Computed values

When ZnCO3 (Pnma) is calculated with r2SCAN (remark: without LO-TO splitting), the highest Γ-point phonon frequency is 1534 1/cm. As measured, ZnCO3 (R-3c) has a highest zone-centre phonon of 1408 cm⁻¹ (powder, Raman). When FeSeO4F (C2/c) is calculated with r2SCAN+U, the phonon cutoff frequency is 959 1/cm, the maximum longitudinal phonon frequency at the Gamma point is 958 1/cm, the centroid of the phonon DOS is 385 1/cm, the Debye temperature from the mean lattice vibrational frequency is 738 K, the widest gap in the phonon density of states is 285 1/cm and the ZPE is 71.6 meV atom⁻¹. When Mg3CuO4 (Cmmm) is calculated with r2SCAN, the Δa/a0 in percent at a ΔV/V0 of 1% is 0.40, the axial strain εb (%) at a volume strain of 1% is 0.23 and the percentage change in lattice constant c for a volume change of 1% is 0.38. We ran HSE06 + spin-orbit coupling on electrons in Rh2WO6 (P42/mnm) and found that its Seebeck coefficient S at T = 600 K and doping concentration 1e+18 cm⁻³ is -544 μV K⁻¹, its Seebeck coefficient S at T = 600 K and doping concentration 1e+19 cm⁻³ is -348 μV K⁻¹, its Seebeck coefficient S at T = 600 K and doping concentration 1e+20 cm⁻³ is -170 μV K⁻¹ and its Seebeck coefficient S at T = 600 K and doping concentration 1e+21 cm⁻³ is -101 μV K⁻¹.